Computed values

FeIr4Zn3 (space group Im-3m) was studied in DFT (r2SCAN), where its largest atomic moment equals 3.31 μB, its magnetisation equals 0.00 T, its size of the spin polarisation at Fermi level equals 0.0 % and its lead of parallel spins over the best other order equals -197 meV per magnetic atom.
Within BSE on r2SCAN, Rb2LiAlF6 (space group P-3m1) is found to have a linear dichroism of the Li K edge of 8.6 Mb and a depth of the Li K edge's first peak under the conduction band by the Bethe-Salpeter equation of 0.9 eV.
Th5Sn3 (space group P63/mcm) was studied in DFT (r2SCAN), where its energy of formation equals -0.56 eV per atom. As measured, Th5Sn3 (P63/mcm) has a formation enthalpy of -510 kJ/mol (give or take 0.021, by direct synthesis calorimetry).
Ba2Ni3 (space group P-3m1) was studied in DFT (r2SCAN), where its energy of formation equals -0.02 eV per atom.